We ran DFT-PBEsol on Zn3InGaO6 (R3m) (at 6 GPa) and found that its me* is 0.19 m_0. When Zn3InGaO6 (R-3m) at ambient pressure is measured, the electron mass is 0.2 m_e (Seebeck coefficient against carrier density).
When the neodymium manganese silicide NdMn2Si2 (I4/mmm) is calculated with PET-OMat-S (machine-learned potential), the ΔHf is -0.60 eV per atom.
We ran PET-OMat-S+D3(BJ) (machine-learned potential) on Cu2ScAlO4 (C2/m) (+1% uniaxial strain along [010]) and found that its volume per atom is 11.4 Å3/atom.
When Pd3P2S8 (P-3m1) (-0.5% biaxial strain in the (0001) plane) is calculated with PBE+D3(BJ), the a-axis lattice constant is 6.756 Å, the lattice parameter c is 7.285 Å, the calculated density is 3.678 g/cm^3, the mean nearest-neighbour distance is 2.111 Å, the min. P–1NN distance is 1.915 Å and the maximum first-shell bond length around phosphorus is 2.125 Å. When unstrained Pd3P2S8 (trigonal, P-3m1) is measured, a = 6.836, c = 7.239 Å (single crystal).
We ran DFT-r2SCAN on VGe3 (Pm-3n) and found that its total magnetic moment per atom is 0.49 μ_B/atom.
We ran DFT-PBEsol on Sn3PtS8 (R-3m) and found that its elastic tensor component C13 is 20.66 GPa, its elastic tensor component C33 is 104.4 GPa and its elastic tensor component C44 is 27.19 GPa.
When Al3P3N8 (P-6) is calculated with SevenNet-l3i5 (machine-learned potential), the elastic tensor component C44 is 69.52 GPa, the Poisson's ratio from the Hill-averaged bulk and shear moduli is 0.300, the vL (polycrystal) is 9.951 km/s, the vt (polycrystal) is 5.317 km/s and the elastic Debye temperature θD is 796.8 K.
We ran DFT-PBE on the lanthanum yttrium chromium oxide LaYCr2O6 (R3) (at 5 GPa) and found that its total magnetic moment per atom is 0.00 μ_B/atom.
When half-Heusler ScNiBi is calculated with DFT-PBE (remark: without LO-TO splitting), the highest Γ-point phonon frequency is 210 cm-1.
We ran RPBE on the titanium tantalum carbide Ti5TaC4 (P3m1) and found that its calculated band-gap energy is 0.00 eV.
We ran DFT-PBE on the W-Mo compound WMo2 (P-3m1) and found that its mean density of states in a window of roughly ±0.2 eV centred on EF is 0.552 states/eV per atom and its mean Fermi velocity ⟨vF⟩ is 7.647 10⁵ m/s.
When β-diniobium nitride (P-31m) is calculated with DFT-PBEsol, the volume per atom is 13.1 Å3/atom.